{"compound": "PdCuAl2", "space_group": "P4/mmm", "method": "DFT-r2SCAN", "ΔEf [eV per atom]": -0.58}
{"compound": "SrI2", "space_group": "P-62m", "system": "on the lattice of BaI2", "method": "DFT-r2SCAN", "avg. NN distance rNN [angstrom]": 3.560, "mean bond length between the Sr site and its 9 nearest neighbours [angstrom]": 3.674}
{"compound": "B1 NaF", "system": "under biaxial strain of -1.5% in the (111) plane", "method": "DFT-HSE06", "calculated direct gap Eg,dir [eV]": 8.727, "measured": "unstrained NaF (Fm-3m): band gap = 11.5 eV (approximate)"}
{"compound": "BiSeO", "space_group": "I4/mmm", "system": "at 4 GPa", "method": "N12-SX", "calculated direct gap Eg,dir [eV]": 1.442}
{"compound": "Ge2Se", "space_group": "Cmcm, #63", "system": "P = 2 GPa", "method": "r²SCAN+rVV10", "a [angstrom]": 4.018, "b-axis lattice constant [angstrom]": 18.74, "lattice parameter c [angstrom]": 3.738, "crystal density [g/cm³]": 5.292, "avg. NN distance rNN [angstrom]": 2.390, "mean bond length between the Ge site and its 4 nearest neighbours [angstrom]": 2.411}
{"compound": "GeSi5", "space_group": "Imm2, #44", "system": "uniaxial strain ∥ [001]: +2%", "method": "sX-LDA", "calculated energy band gap [eV]": 0.65}
{"compound": "In5N4", "space_group": "R-3m, #166", "method": "vdW-DF3-opt1", "volume [Å³/atom]": 14.1}
{"compound": "PtTa2S4Se2", "space_group": "C2/m", "method": "DFT (LDA)", "remark": "doubtful: it includes the strain energy of another functional's geometry", "ΔEf [eV per atom]": -0.91}
{"compound": "Hf6Se5S", "space_group": "P-62m", "method": "DFT-PBEsol", "compression modulus [GPa]": 141}
{"compound": "Bi2Se3", "space_group": "C2/m, #12", "method": "GFN1-xTB (tight binding)", "volume [Å³/atom]": 25.7, "measured": "Bi2Se3 (R-3m): volume = 28.38 Å³/atom (diffraction)"}
{"compound": "CdAg2GeS2Se2", "space_group": "Fmm2, #42", "system": "fixed Ag2CdSiS2Se2 cell", "method": "r²SCAN+SOC", "calculated direct gap Eg,dir [eV]": 0.590}
{"compound": "Al2Zr3Sc", "space_group": "P-4m2, #115", "system": "fixed ScZr3Sn2 cell", "method": "revTPSS", "average DOS within approximately ±0.2 eV of the Fermi level [states/eV per atom]": 0.862}
{"compound": "ZrHfGe2O8", "space_group": "I-4m2, #119", "system": "under biaxial strain of +1.5% in the (100) plane", "method": "DFT-r2SCAN", "lattice parameter c [angstrom]": 6.361, "crystal density [g/cm³]": 6.294, "avg. NN distance rNN [angstrom]": 1.813, "shortest Zr nearest-neighbour distance [angstrom]": 2.112, "distance from Zr to its farthest first-shell neighbor [angstrom]": 2.352, "strain perpendicular to the (100) plane [%]": -0.891}
{"compound": "Zn2Cd2S3Se", "space_group": "Pm, #6", "method": "DFT-PBEsol", "remark": "doubtful", "εs": 9.7}
{"compound": "CdLiCsS2", "space_group": "P3m1, #156", "method": "DFT-r2SCAN", "mean κ_lat (T = 300 K) [W/mK]": 2.333, "κL (⊥ c, 300 K) [W/mK]": 2.365, "κL,c(300 K) [W/mK]": 2.268, "average lattice thermal conductivity of the isotopically pure crystal at room temperature [W/mK]": 2.345}
{"compound": "SnZnZrAg", "space_group": "Pmmm, #47", "method": "DFT-HSE06", "average DOS within approximately ±0.2 eV of the Fermi level [states/eV per atom]": 0.266, "average vF [10⁵ m/s]": 8.001}
{"compound": "Pb2Tl2S3", "space_group": "C2/m, #12", "system": "under biaxial strain of -1% in the (001) plane", "method": "r²SCAN+rVV10", "calculated direct gap Eg,dir [eV]": 1.167}
{"compound": "SnTiCu", "space_group": "P6_3mc, #186", "method": "DFT-PBEsol", "room-temperature resistivity [μΩ cm]": 45.5}
{"compound": "AlZnNi3Y", "space_group": "P2/m, #10", "method": "MACE-MPA-0 (machine-learned potential)", "minimum optical phonon frequency ω_min at the Γ point (imaginary modes negative) [cm⁻¹]": 89.51}
{"compound": "GaInB2N4", "space_group": "I-42m, #121", "method": "DFT-HSE06", "calculated energy band gap [eV]": 3.30}
{"compound": "Ba2ZnWO6", "space_group": "Fm-3m", "method": "DFT-r2SCAN", "crystal density [g/cm³]": 7.672, "avg. NN distance rNN [angstrom]": 2.138, "a [angstrom]": 8.126, "mean bond length between the Zn site and its 6 nearest neighbours [angstrom]": 2.135, "measured": "a = 8.116 Å"}
{"compound": "SnAs", "space_group": "C2/m", "method": "MACE-MPA-0+D3(BJ) (machine-learned potential)", "highest zone-center phonon frequency of the computed cell [cm⁻¹]": 211.7}
{"compound": "Bi2Au2K2RbCs", "space_group": "Pm, #6", "method": "MACE-MPA-0+D3(BJ) (machine-learned potential)", "volume [Å³/atom]": 37.4}
{"compound": "Zn3Pt", "space_group": "P-6m2, #187", "method": "optB88-vdW", "calculated energy band gap [eV]": 0.00}
{"compound": "Sc4CS3", "space_group": "I4/mmm, #139", "method": "DFT-HSE06", "minimum optical phonon frequency ω_min at the Γ point (imaginary modes negative) [cm⁻¹]": 120.5}
{"compound": "BaSF", "space_group": "C2/m, #12", "method": "SOGGA", "minimum optical phonon frequency ω_min at the Γ point (imaginary modes negative) [cm⁻¹]": 70.22}
{"compound": "AlTeSe", "space_group": "P1", "method": "DFT-PBEsol", "ΔEf [eV per atom]": -0.45}
{"compound": "MgZn2CdSTe3", "space_group": "Pm", "method": "AM05", "calculated energy band gap [eV]": 0.83}
{"compound": "ZnPt3V2", "space_group": "P4/mmm, #123", "method": "DFT-r2SCAN", "phonon-limited in-plane resistivity ρab at room temperature [μΩ cm]": 18.41, "c-axis ρe-ph at room temperature [μΩ cm]": 17.89, "e-ph coupling constant": 0.407, "average distance an electron travels between collisions at room temperature [nm]": 7.494}
{"compound": "Mg4LaY", "space_group": "F-43m", "system": "-3% biaxial strain in the (110) plane", "method": "DFT-PBEsol", "volume [Å³/atom]": 25.3}
{"compound": "PdNbGe", "space_group": "I4/mmm, #139", "method": "DFT-r2SCAN", "crystal density [g/cm³]": 9.403, "avg. NN distance rNN [angstrom]": 2.598, "a [angstrom]": 3.772, "lattice parameter c [angstrom]": 13.50, "mean bond length between the Pd site and its 12 nearest neighbours [angstrom]": 2.762}
{"compound": "ZnMg3Se4", "space_group": "Cmmm, #65", "method": "DFT-HSE06", "calculated energy band gap [eV]": 1.26}